First-principles data

DFT-r2SCAN gives La2O3 in R-3 a crystallographic density D_x of 5.730 g/cm^3, a mean NN distance of 2.385 Å, a length of lattice vector a of 6.272 Å, a unit-cell edge length c of 16.63 Å and a shortest La–X distance (X any atom) of 2.370 Å. Measurements on La2O3 (P-3m1) find a density of 6500 kg/m³, or 6.5 g/cm³.
DFT-r2SCAN predicts that FeSi2 in Fm-3m (+1.2% equibiaxial strain in (001)) has a wavenumber of the lowest-lying optical phonon at the Brillouin zone centre (negative if imaginary) of 297.4 cm-1.
MACE-MPA-0 (machine-learned potential) predicts that Ti7TaC4 in R3m has a V/N of 13.3 Å³ per atom.
SevenNet-l3i5+D3(BJ) (machine-learned potential) predicts that Sr2ScO3Cl in P4/nmm (+1.5% uniaxial strain parallel to [110]) has a V/N of 16.9 Å³ per atom.
EV93 predicts that NaGaGe in P6_3/mmc (remark: doubtful) has an ε_∞ (isotropic average) of 27.18 and an orientationally averaged refractive index in the long-wavelength limit of 5.214.
rev-vdW-DF2 predicts that WMoS4 in P-6m2 has a theoretical lowest direct band-gap energy E_dir of 1.517 eV. Measurements on WMoS4 (alloy, P63/mmc) find a smallest direct gap of 1.92 eV (80 K, reflectance).
DFT-r2SCAN gives Mg3HfTi2N6 in C2/m an ε_∞ (isotropic average) of 9.106 and an orientationally averaged refractive index in the long-wavelength limit of 3.018.
WC predicts that Ta2Nb3W in Cmmm has a density of states within about 0.4 eV of the Fermi energy of 1.202 states/eV per atom.
DFT-HSE06 gives BaTiF6 in R-3m (-1.2% uniaxial strain parallel to [11-20]) a theoretical lowest direct band-gap energy E_dir of 6.831 eV.
DFT-PBEsol gives VW in Fd-3m (on the lattice of TaW) a wavenumber of the lowest-lying optical phonon at the Brillouin zone centre (negative if imaginary) of 146.5 cm-1.
DFT-PBEsol predicts that GaNbO4 in C2/m (+4.5% equibiaxial strain in (010)) (remark: without LO-TO splitting) has a highest phonon wavenumber at q = 0 (without LO–TO splitting) of 843 cm-1.
OFR2 predicts that La3C in R-3m has a V/N of 29.5 Å³ per atom.
HSE06+D3(BJ) predicts that As3PSe6 in Pm has a theoretical bandgap of 0.40 eV.
HISS predicts that CoNi3Cu2Sn2 in Fmmm (at 6 GPa) has a theoretical bandgap of 0.00 eV.
DFT-PBEsol predicts that LaNi2Al3 in P6/mmm (remark: without LO-TO splitting) has a highest phonon wavenumber at q = 0 (without LO–TO splitting) of 431 cm-1.
DFT-HSE06 predicts that LaYCuZn in F-43m (remark: without LO-TO splitting) has a highest phonon wavenumber at q = 0 (without LO–TO splitting) of 136 cm-1.